When PbBr2 (Pnma) is measured, the optical gap is 3.93 eV (8 K, two-photon excitation spectroscopy). HSE06@PBE predicts that PbBr$_{2}$ (#156) has a calculated E$_{g}$ of 3.29 eV.
HSE03 predicts that ScInO3 (R3c) has a calculated E$_{g}$ of 4.20 eV.
PBE gives CdPbSSe (R3m) a calculated E$_{g}$ of 0.75 eV.
As measured, AlGaO3 (alloy, R-3c) has a band gap of 6.45 eV (film, XPS energy-loss onset). HSE06@PBE gives AlGaO$_{3}$ (#161) a calculated E$_{g}$ of 5.31 eV.
HSE06@PBE predicts that ordered In$_{0.6}$Ga$_{0.4}$P$_{0.4}$As$_{0.6}$ (#44) has a calculated E$_{g}$ of 0.82 eV.
PBEsol predicts that the (100) surface of Ge3Si (C2/m) (19.5 Å film, hydrogen-capped) has a calculated E$_{g}$ of 0.55 eV.
Experimentally, bulk In2S3 (I41/amd) has a band gap of 2.12 eV (powder, optical characterisation). r2SCAN+D3(BJ) gives a sheet of In2S3 (R-3m) (2 layers) a calculated E$_{g}$ of 1.27 eV.
PBE0@PBE predicts that ordered Cd$_{0.5}$Zn$_{0.5}$Te (11$\bar{2}$0) (#160) (film thickness 4.5 Å) has a calculated E$_{g}$ of 3.53 eV.